- CsRbIn2O4 in I-4: HSE06 calculated energy band gap 3.3 eV
- ordered AuBr₀.₅I₀.₅ in P4̄2₁m, 2 GPa: rMGGAC calculated energy band gap 2.0 eV
- WMnMoAl in F4̄3m: HSE06 magnetic moment 1.0 μ_B/atom
- MgB2SeS3 in Cm: r²SCAN+D3(BJ)-ATM direction-averaged hole mass mh (harmonic mean) 0.591 mₑ
- Pb3STe2 in P-3m1: PET-OMat-S (machine-learned potential) volume 32 Å³/atom
- CaSe₃ in Pc, in the BaSe₃ lattice: PBEsol avg. NN distance rNN 2.576 Å, mean distance d_avg of the 7 nearest atoms from the Ca site 3.271 Å
- ordered Sn₀.₅Si₀.₅C in Cm: HISS mixing energy relative to SiC and SnC in the Imm2 structure 83.47 meV/atom
- NbW₂C₂ in R3̄m: HSE06 formation energy from the elements -0.3 eV/atom
- L12 Mn₃Ge in Pm3̄m, -2% isotropic strain within the (001) plane: r2SCAN volume 13 Å³/atom
- V₆Zn₂C in I4/mmm: PBEsol elastic Debye temperature θD 506.9 K
- GaBrI₂ in C2/m: rVV10 lowest optical phonon frequency at Γ (imaginary shown as negative) 27.92 cm^-1
- Al₃GaP₂As₂ in Amm2, uniaxially strained by -1.6% along [100]: PBEsol (remark: doubtful) ε∞ (isotropic average) 9.577, n∞ (orientational average) 3.095
- RhPtZnGa in Pmmm: r2SCAN formation energy from the elements -0.7 eV/atom
- TiRuC in Pmn21: PBEsol calculated energy band gap 0.0 eV
- CdCaTe₂ in P4/mmm: HSE06 calculated energy band gap 0.0 eV
- DyIrSi₃ in I4mm, uniaxial ε_[100] = +2%, ε⊥ = 0: r2SCAN (remark: doubtful: the cells may be in different spin or electronic states, so their differences needn't come from the stated change) magnetic moment 0.9 μ_B/atom
- CaLaAg₂As₂ in P3̄m1: r2SCAN density of states within about 0.2 eV of the Fermi energy 0.349 states/eV per atom, directionally averaged bare plasma frequency 2.857 eV, in-plane Drude plasma frequency 3.271 eV, Drude plasma energy ħω_p along the c axis 1.756 eV, direction-averaged ρλ 28.03 10⁻¹⁶ Ω m², (ρλ)_ab 21.90 10⁻¹⁶ Ω m²
- Ba₂BN₂I in R3̄m: PBEsol elastic stiffness c33 57.30 GPa, elastic stiffness c44 5.84 GPa, Poisson's ratio from the Hill-averaged bulk and shear moduli 0.382, longitudinal sound velocity vl (polycrystalline) 3.426 km s⁻¹, isotropic aggregate VS 1.497 km s⁻¹, elastic Debye temperature θD 169.4 K
- cesium peroxide (CsO) in Cmce, uniaxially strained by +1.5% along [010]: r2SCAN lowest optical phonon frequency at Γ (imaginary shown as negative) 35.30 cm^-1, ε∞ (isotropic average) 3.020, n∞ (orientational average) 1.738
- InBP₂ in R3m, uniaxially strained by -1.2% along [11̄00]: r2SCAN volume 18 Å³/atom
- NaLi₂O₃ in R32: HSE06 direction-averaged hole mass mh (harmonic mean) 2.286 mₑ
- MgZnO2 in R3m, +3.6% biaxial strain in the (10-10) plane: GW (G0W0@r²SCAN) calculated energy band gap 3.4 eV; vs experimental value: Mg0.5Zn0.5O (alloy): band gap = 4.5 eV (film, metastable solid solution)
- Ti₃Ni₃In₂Ga in Amm2: r2SCAN density of states within about 0.4 eV of the Fermi energy 0.630 states/eV per atom, frequency of the highest optical mode at Γ in the computed cell 278.8 cm^-1, mixing energy relative to TiNiGa and TiNiIn in the P6̄2m structure -2.329 meV/atom
- manganese diantimonide (MnSb₂) in I4/mcm: HISS density of states within about 0.2 eV of the Fermi energy 0.399 states/eV per atom, maximum local spin moment 4.483 μB; vs experimental value: MnSb2 (Pnnm): ordered moment = 2.7 μB (for Mn, 4 K, powder neutron diffraction)